Simulation summary

Within LAK on r2SCAN geometries, an In atom (bonded to 5 O at 2.09 to 2.35 Å) in a-InGaZnO (In:Ga:Zn = 3:2:1) (defect-free quenched configuration #2) (remark: such values missed their lab check, which had only other elements; a learned potential made the glass) is found to have a quadrupole coupling C_Q of ¹¹⁵In of 82 MHz. Within HSE06 on r2SCAN geometries, an In atom (bonded to 6 O at 2.06 to 2.39 Å) in amorphous In-Ga oxide (In:Ga = 1:1) (defect-free, quenched sample 2) (remark: such values missed their lab check, which had only other elements; a learned potential made the glass) is found to have a quadrupole coupling C_Q of ¹¹⁵In of -244 MHz. Nb3Rh intermetallic (space group Pm-3n) (structure optimized with r2SCAN) was studied in LAK + Boltzmann transport with a constant relaxation time (remark: the same calculation in r2SCAN missed its lab check on Hall coefficients for a constant mean free path), where its ordinary weak-field Hall coefficient at 295 K (negative if electron-like) equals 0.177 ×10⁻¹⁰ m³/C. wet-chemical scission of the organosilicate low-k model compound Si(OSiH3)2(CH3)–OSiH3 at its Si–O bond by HF combined with HCl in aqueous medium (3 additional explicit water molecules, 1 M preassociated etchant, associative pathway) was studied in PBE0-D3(BJ)/SMD//B3LYP-D4 (remark: this method missed its lab check; the change with temperature is unreliable), where its log10 of the Eyring rate per bond in s⁻¹ (80 °C, 1 mol/L of preassociated etchant) equals -1.4. a freestanding (111)-oriented film of cubic HfO2 (P-43m, 4 cation layers thick) (clean surface, symmetry-constrained) was studied in r2SCAN+rVV10 (remark: not checked against measurements; keeps its phase only while its symmetry is held), where its mean bond length in cation layer 1 (counted from the face with the higher vacuum level) equals 2.168 Å, its mean bond length in cation layer 2 (counted from the face with the higher vacuum level) equals 2.163 Å, its mean bond length in cation layer 3 (counted from the face with the higher vacuum level) equals 2.164 Å and its mean bond length in cation layer 4 (counted from the face with the higher vacuum level) equals 2.170 Å. Within r2SCAN+rVV10, the short-circuited RuAl(001)/wz-Al0.67Sc0.33N(0001)/RuAl(001) heterostructure with each electrode terminated by its Al plane (8 cation layers thick, ordered alloy with zigzag minority-cation chains, CsCl-type RuAl strained to match the film, abrupt interfaces, single domain) (remark: not checked against measurements; the electrode is strained by up to 5.5%) is found to have an out-of-plane polarization in the film's middle as a share of the bulk's of 100 %. Within HSE06 ΔSCF on r2SCAN geometries, an O atom (neighbours Ga at 1.83 Å (which has 4 O), In at 1.99 Å (4 O), Zn at 2.04 Å (4 O); 2.85 Å from the defect) at an O vacancy (charge 0; the missing O was bonded to 2 In and 1 Zn; nearest metals In at 1.8 Å, Zn at 2.1 Å, In at 2.5 Å, Ga at 3.1 Å and Ga at 3.6 Å) in amorphous InGaZnO4 of low density (5.24 g/cm³) (remark: not checked against measurements; a learned potential made the glass) is found to have a core-level O 1s binding-energy shift (relative to its element's mean in the defect-free film) of -0.13 eV. The (010) surface of IrSi (space group Pnma) (axes: 5.6 × 3.3 × 6.3 Å) was studied in RPBE//rev-vdW-DF2 (remark: not checked against measurements), where its work function equals 4.76 eV. When IrSi (Pnma) is measured, the work function is 5.08 eV (photoemission in UHV). atomic P adlayer on Al/Ir-terminated IrAl(110) (slab cell with a surface area of 1.02 nm²) was studied in rev-vdW-DF2, where its work function (13.7 per nm²) equals 4.64 eV, its mean Bader charge per adsorbate (13.7 per nm²) equals -0.17 e, its work function (15.6 per nm²) equals 4.75 eV and its mean Bader charge per adsorbate (15.6 per nm²) equals -0.14 e. Within HSE06 ΔSCF on r2SCAN geometries, a Pd dopant on an Al site (PdAl) in α-Al2O3 (charge -3, atom: Al with 6 O at 1.85 to 1.97 Å, 3.3 Å from the defect) (remark: such values missed their lab check, which had only other elements) is found to have a core-level Al 2p binding-energy shift (relative to the perfect crystal) of -1.62 eV. the W-terminated WC-type WC(0001) / fcc Cu(111) junction (listed from the bottom up, matched at 3:4 surface cells, strained by up to 0.1%, each crystal's close-packed rows turned from the last one's by 30°) was studied in r2SCAN + Landauer transport (remark: this method missed its lab check on sharp joins of pure metals; an idealized interface), where its specific resistance equals 18.3 fΩ m², its mean electron reflection probability (incident from the lower WC) equals 78.4 %, its mean electron reflection probability (incident from the upper Cu) equals 95.7 % and its Landauer conductance per area equals 0.04771 ×10¹⁵ S/m². Within r2SCAN+rVV10, SiH2I2 adsorbed on bare β-Ga2O3(010) (coverage 0.73 per nm², reacted: split into SiH2 (on O) and 2 × I (on Ga), 2 I-Si bonds opened) (remark: not checked against measurements; the surface is metastable, as it has a lower form; other products may be lower) is found to have a reactive adsorption energy from the gas (negative if exothermic) of -5.10 eV. Within r2SCAN ΔSCF on r2SCAN+rVV10 geometries, an O atom (in C4H10AlO; bonded to C and Al, and to W of the surface) of reacted AlMe2(OiPr) (split into C4H10AlO (on W) and CH3 (on W)) on pristine tungsten (110) substrate (coverage = 0.88/nm2) (remark: not checked against measurements; other products may be lower) is found to have a core-level O 1s binding-energy shift (relative to O bonded to C and Al in gaseous AlMe2(OiPr), after adding the adsorbate-free surface's work function) of -0.29 eV, an initial-state part of the O 1s shift (relative to O bonded to C and Al in gaseous AlMe2(OiPr), after adding the adsorbate-free surface's work function) of 2.50 eV and a final-state (screening) part of the O 1s shift (relative to O bonded to C and Al in gaseous AlMe2(OiPr), after adding the adsorbate-free surface's work function) of -2.79 eV. Within scalar-relativistic PBE0, the Te–Hf pair (neutral atoms, isolated) (lowest state identified, spin-unrestricted SCF) (remark: unlike r2SCAN's) is found to have a net number of unpaired spins (0.4 Å apart) of 2. the polar Pca2₁ phase of HfO2 with 6.25 cat.% Yb and compensating vacancies on 1.56% of O sites (zero stress, single Hf30Yb2O63 SQS, single domain, axis 1 ∥ long axis, axis 3 ∥ P (fluorite reference)) was studied in r2SCAN+rVV10 (remark: not checked against measurements), where its piezoelectric constant d33 equals -2.0 pm/V, its piezoelectric constant d31 equals -1.9 pm/V, its piezoelectric constant d32 equals -2.0 pm/V, its piezoelectric constant d15 equals -2.0 pm/V, its piezoelectric constant d24 equals 6.6 pm/V and its piezoelectric constant d33,f of a clamped film (along c) equals -3.27 pm/V. Within ωB97M-V//r2SCAN+rVV10, the reaction Y(py)* + 3 F* → Y vacancy + YF3(py)(g) (py = pyridine) at a top Y atom (originally bonded to 8 F) on YF3(010) surface (1.66 nm² slab cell) (remark: not checked against measurements) is found to have a desorption energy of the etch product of 6.35 eV.